When ScWB4 in P6/mmm is calculated with DFT-r2SCAN, the V/N is 9 A^3/atom.

We ran DFT-r2SCAN on ScKH2As2O8 in C2/c and found that its V/N is 14 A^3/atom. Experimentally, it has a volume of 13.69 Å³/atom (293 K, diffraction).